How well do first-principles methods describe GdAg2 (I4/mmm)?

### Lattice constant a
| source | value | notes |
|---|---|---|
| PBE | 3.781 Å | calculated |
| r²SCANh | 3.758 Å | calculated |
| r2SCAN | 3.744 Å | calculated |
| r²SCAN+rVV10 | 3.717 Å | calculated |
| PBE0 | 3.778 Å | calculated |
| AM05 | 3.696 Å | calculated |
| r²SCAN0 | 3.763 Å | calculated |
| LDA | 3.646 Å | calculated |
| r²SCAN+D3 | 3.71 Å | calculated |
| PBEsol | 3.693 Å | calculated |
| BLYP | 3.898 Å | calculated |
| HSE06 | 3.78 Å | calculated |
| revPBE+D3 | 3.67 Å | calculated |
| vdW-DF2 | 3.946 Å | calculated |
| expt. | 3.743 Å | diffraction |

### Volume
| source | value | notes |
|---|---|---|
| LDA | 20.17 Å³/atom | calculated |
| PBE | 22.37 Å³/atom | calculated |
| r2SCAN | 21.75 Å³/atom | calculated |
| r²SCAN+D4 | 21.47 Å³/atom | calculated |
| RPBE | 23.35 Å³/atom | calculated |
| HSE06 | 22.25 Å³/atom | calculated |
| PBEsol | 20.99 Å³/atom | calculated |
| rVV10 | 22.61 Å³/atom | calculated |
| vdW-DF-cx | 21.17 Å³/atom | calculated |
| HSEsol | 21.32 Å³/atom | calculated |
| PET-OMATPES (a learned potential that was trained on r²SCAN), at its own relaxed structure and not DFT's | 21.77 Å³/atom | calculated |
| PBE0 | 22.2 Å³/atom | calculated |
| AM05 | 21.1 Å³/atom | calculated |
| r²SCANh | 21.81 Å³/atom | calculated |
| expt. | 21.84 Å³/atom | diffraction |

### Lattice constant c
| source | value | notes |
|---|---|---|
| PBE | 9.39 Å | calculated |
| HSEsol | 9.21 Å | calculated |
| r2SCAN | 9.313 Å | calculated |
| PBEsol | 9.229 Å | calculated |
| r²SCAN+D3 | 9.254 Å | calculated |
| r²SCAN+rVV10 | 9.263 Å | calculated |
| PBE0 | 9.331 Å | calculated |
| LDA | 9.108 Å | calculated |
| LAK | 9.672 Å | calculated |
| PBE+D3 | 9.281 Å | calculated |
| r²SCAN+D4 | 9.274 Å | calculated |
| HSE06+D3 | 9.164 Å | calculated |
| HSE06 | 9.339 Å | calculated |
| vdW-DF2 | 9.572 Å | calculated |
| expt. | 9.296 Å | MoSi2 type, X-ray diffraction |
| expt. | 9.352 Å | diffraction |